Computed values

At the SevenNet-l3i5 (machine-learned potential) level, ilmenite-type LN shows a mean atomic volume of 11.7 Å3/atom. Experimentally, it has a volume of 11.26 Å³/atom (diffraction).
At the DFT-HSE06 level, alpha-boron (space group No. 166) (-0.75% [11-20] uniaxial strain) shows a computed Eg (direct) of 2.483 eV. Experimentally, B (amorphous) has a smallest direct gap of 1.38 eV (film, from spectral dependence of imaginary permittivity, optical constants).
At the DFT-r2SCAN level, ZrV5W2 (space group No. 139) shows a 300 K lattice-scattering resistivity in the basal plane of 30.08 μΩ·cm, a phonon-induced electrical resistivity in the c direction at 300 K of 30.16 μΩ·cm, an electron-phonon mass enhancement parameter λ of 1.456 and an electron mean free path (EMFP) at 300 K of 1.849 nm.
According to optPBE-vdW, TiMo2VSi4 (space group No. 25) has a computed bandgap energy of 0.00 eV.